Computed values

compound; space group; measured; theory; remark; mean atomic volume [Å^3/atom]
AgMgNiY2; Cmmm; -; BLYP; -; 23.2
Cr2HF; P-4m2; -; DFT (PBE); not the ground state; 10.7
CdF2; Pnnm; CdF2 (Fm-3m): volume = 13.03 Å³/atom (diffraction); rev-vdW-DF2; doubtful; 15.5
Pb3SSe5Zn3; P3m1; -; DFT (PBEsol); -; 28.1
In2Ga2AlSb5; R3m; -; r2SCAN meta-GGA; -; 31.5
Ga5In5La2Ni; I-4m2; -; DFT (PBE); -; 23.8
AlGaO3; R-3; -; DFT (PBE); -; 9.4
PtSe4V; C2/m; -; PBE+D3(BJ); -; 20.0